## cubic BIT in I-43d, cubic
r²SCAN results
volume: 16.6 Å³/atom
measured: Bi4Ti3O12 (Fmmm): volume 12.97 Å³/atom (diffraction)